Simulation summary

1. CaGa2Si2 (P-3m1): r²SCAN ωp 2.65 eV, Fermi-surface rms average of vF 6.13 ×10⁵ m/s, figure of merit ρ0λ 45.3 ×10⁻¹⁶ Ω m², minimum unscreened plasma frequency 2.31 eV, maximum plasma frequency 2.80 eV, resistivity scaling figure of merit ρλ for the best axis 41.2 ×10⁻¹⁶ Ω m²
2. Ba2MgZn3Ge4 (P-4m2): r²SCAN Ge 4p orbital occupancy per atom 3.8, occupied Ge 4p band center relative to the Fermi level -2.27 eV
3. LiMnO6Te (#149): r²SCAN Mn 3d orbital occupancy per atom 4.8, occupied Mn 3d band center relative to the Fermi level -3.36 eV, Te 5s orbital occupancy per atom 0.7, occupied Te 5s band center relative to the Fermi level -9.30 eV, Te 5p orbital occupancy per atom 1.2, occupied Te 5p band center relative to the Fermi level -5.42 eV
4. As2Ca3Ni6Sb4 (#71): r²SCAN ωp 3.91 eV, Fermi-surface rms average of vF 4.89 ×10⁵ m/s, figure of merit ρ0λ 16.8 ×10⁻¹⁶ Ω m², minimum unscreened plasma frequency 2.54 eV, maximum plasma frequency 4.91 eV, resistivity scaling figure of merit ρλ for the best axis 11.5 ×10⁻¹⁶ Ω m²
5. Al2BCo2La (#123): r²SCAN average Bader volume per La atom 21.8 Å³, average Bader volume per Co atom 17.3 Å³, average Bader volume per Al atom 12.7 Å³, average Bader volume per B atom 10.0 Å³
6. C12H14Cl2N2OS (P-1): r2SCAN+rVV10 shifted to the HSE06 gap refractive index n at 40° from [100] (λ = 589 nm) 1.65, principal index of refraction at λ = 589 nm with vibration direction 17° from c 1.87, refractive index at 589 nm for light polarized at 33° to b 1.93
7. As2SbSr2 (#127): r2SCAN+rVV10 reflectance (λ = 450 nm) 47 %, reflectance (λ = 550 nm) 49 %, reflectance (λ = 633 nm) 44 %, reflectance (λ = 650 nm) 44 %
8. Nb3Ta4 (#166): r²SCAN imaginary part of the interband dielectric function at 3 eV 18, imaginary part of the interband dielectric function at 5 eV 20
9. KVO2(SeO4)·H2O (#14): r²SCAN electron effective mass me* along the b direction 2.7 m0, electron effective mass me* at 4° from c 4.2 m0, electron effective mass at 4° from the normal to the bc plane 12 m0
10. Ac2HfMgO6 (#14): r²SCAN hull distance 0.0 meV atom⁻¹, cohesive energy Ec 6.84 eV per atom, ρ_calc 9.12 g cm⁻³, formation energy with SOC -3.622 eV per atom
11. Ge4La3Ru2 (#12): r²SCAN average Bader volume per La atom 22.6 Å³, average Bader volume per Ru atom 20.9 Å³, average Bader volume per Ge atom 23.0 Å³
12. Fr2TeBr4Cl2 (I4/mmm): r2SCAN+rVV10 electron mass m* in the basal (ab) plane 0.43 m0, electron effective mass along c 0.85 m0
13. Mg30MnO32Sr (#123): r2SCAN+U CBM effective mass 0.37 m0
14. Nb3V8Ru (R3m): r²SCAN real part of the dielectric constant at a wavelength of 633 nm -1.2, imaginary part of the dielectric function at 633 nm 37
15. lithium dysprosium double tungstate (LiDyW2O8) (#13): r²SCAN EFG tensor eigenvalue Vzz for Li 0.112 ×10²¹ V/m², lithium electric field gradient (EFG) asymmetry parameter 0.73, Li NQCC (absolute value) 0.108 MHz, highest Li NQR frequency 0.059 MHz, EFG tensor eigenvalue Vzz for W -24.9 ×10²¹ V/m², tungsten electric field gradient (EFG) asymmetry parameter 0.92
16. GeLiMgPt (#216): r²SCAN real part of the dielectric constant at a wavelength of 633 nm -2.5, imaginary part of the dielectric function at 633 nm 2.6
17. Ag3Co4O12Y (#204): r2SCAN+U ratio of bulk to shear moduli (K/G) 1.80, longitudinal speed of sound 7.48 km/s, transverse elastic wave velocity vt 4.23 km/s, average sound velocity 4.70 km/s, Debye characteristic temperature 658 K, lower limit of lattice thermal conductivity 2.0 W m⁻¹ K⁻¹
18. AuBa2Bi2 (#12): r2SCAN+rVV10 modulus of elasticity in shear 19.5 GPa, E-modulus 49.4 GPa, Poisson ratio (ν) 0.27, ρ_calc 8.21 g cm⁻³, bulk modulus −V(∂P/∂V) 34.4 GPa, universal elastic anisotropy index 0.55
19. Mg12Sn7Sr2 (#174): r²SCAN modulus of elasticity in shear 27.6 GPa, E-modulus 69.0 GPa, Poisson ratio (ν) 0.25, ρ_calc 4.03 g cm⁻³, bulk modulus −V(∂P/∂V) 45.7 GPa, universal elastic anisotropy index 0.25
20. AuBaGaZn2 (#107): r²SCAN imaginary part of the interband dielectric function at 3 eV 8.3, imaginary part of the interband dielectric function at 5 eV 5.1
21. Ni4GaGe3 (Cm): r²SCAN bulk modulus B0 154 GPa
22. LiYb2Pt2 (Immm): r²SCAN EFG tensor eigenvalue Vzz for Li 0.20 ×10²¹ V/m², lithium electric field gradient (EFG) asymmetry parameter 0.93, Li NQCC (absolute value) 0.196 MHz, highest Li NQR frequency 0.111 MHz
23. GeHf3Ru4 (#47): r²SCAN DOS at the Fermi level 0.090 per eV per atom
24. CrH12N4O4Pd (#141): r2SCAN+rVV10 cell volume per atom 9.1 Å³/atom [measured: volume 9.30 Å³/atom (diffraction)]
25. NbO12P3Sn (#161): r²SCAN average QTAIM charge of Sn 2.84 e, average QTAIM charge of Nb 3.03 e, average QTAIM charge of P 3.93 e, average QTAIM charge of O -1.47 e
26. Fe2Ir5Ni2 (#12): r²SCAN total DOS at the Fermi energy calculated with SOC 0.86 per eV per atom, cohesive energy per atom with spin-orbit coupling (SOC) 5.62 eV per atom
27. RbLi2(NH2)3 (Cmcm): r2SCAN+rVV10 EFG tensor eigenvalue Vzz for Rb -0.50 ×10²¹ V/m², rubidium electric field gradient (EFG) asymmetry parameter 0.23, Rb NQCC (absolute value) 1.61 MHz, highest Rb NQR frequency 0.813 MHz, EFG tensor eigenvalue Vzz for Li 0.22 ×10²¹ V/m², lithium electric field gradient (EFG) asymmetry parameter 0.41
28. Co7H4O24P6 (#2): r2SCAN+U average QTAIM charge of Co 1.49 e, average QTAIM charge of H 0.66 e, average QTAIM charge of P 3.88 e, average QTAIM charge of O -1.52 e
29. C26H42N4 (P-1): r2SCAN+rVV10 E(VB) − E(VB−1) 0.49 eV
30. Ba3MgNp2O9 (#164): HSE06 computed smallest direct gap 2.65 eV
31. Pd7InBi2Sb2 (C2/m): r²SCAN EFG tensor eigenvalue Vzz for Bi -20.8 ×10²¹ V/m², bismuth electric field gradient (EFG) asymmetry parameter 0.05, Bi NQCC (absolute value) 212 MHz, highest Bi NQR frequency 35.3 MHz, EFG tensor eigenvalue Vzz for Sb -16.4 ×10²¹ V/m², antimony electric field gradient (EFG) asymmetry parameter 0.03
32. Na3ScSe6Y2 (#12): r2SCAN+rVV10 EFG tensor eigenvalue Vzz for Y 0.90 ×10²¹ V/m², yttrium electric field gradient (EFG) asymmetry parameter 0.11, EFG tensor eigenvalue Vzz for Sc -0.182 ×10²¹ V/m², scandium electric field gradient (EFG) asymmetry parameter 0.48, Sc NQCC (absolute value) 0.971 MHz, highest Sc NQR frequency 0.203 MHz